## Zr5Ta (space group P-62m), on the lattice of Ti5Ta
DFT-PBEsol results
remark: without LO-TO splitting
maximum zone-center phonon frequency (no LO-TO splitting): 288 cm⁻¹

## β-InSe (space group P63/mmc), +1% uniaxial strain along [11-20]
PET-OMAD-S+D3(BJ) (machine-learned potential) results
remark: without LO-TO splitting
maximum zone-center phonon frequency (no LO-TO splitting): 228 cm⁻¹
observed: unstrained InSe (P63/mmc): highest zone-centre phonon = 227 cm⁻¹ (micro-Raman at room temperature)

## CsIn2ClBr2 (space group I4/mmm)
PET-MAD-S 1.6 (machine-learned potential) results
remark: without LO-TO splitting
maximum zone-center phonon frequency (no LO-TO splitting): 133 cm⁻¹

## AgCs$_{3}$F$_{6}$ (space group P-1), under 4 GPa pressure
DFT (r2SCAN) results
remark: doubtful: the cells may be in different spin or electronic states, so their differences needn't come from the stated change; without LO-TO splitting
maximum zone-center phonon frequency (no LO-TO splitting): 588 cm⁻¹

## GaInMnTe$_{4}$ (space group I-4), using the MgInGaTe$_{4}$ cell parameters
DFT (r2SCAN) results
remark: without LO-TO splitting
maximum zone-center phonon frequency (no LO-TO splitting): 201 cm⁻¹

## V4Pt (space group C2/m)
DFT (r2SCAN) results
remark: without LO-TO splitting
maximum zone-center phonon frequency (no LO-TO splitting): 287 cm⁻¹

## NiCuScY (space group F-43m)
SevenNet-l3i5 (machine-learned potential) results
remark: without LO-TO splitting
maximum zone-center phonon frequency (no LO-TO splitting): 204 cm⁻¹

## BaAg2Si2 (space group I4/mmm), +2% biaxial strain in the (110) plane
HISS results
remark: without LO-TO splitting
maximum zone-center phonon frequency (no LO-TO splitting): 380 cm⁻¹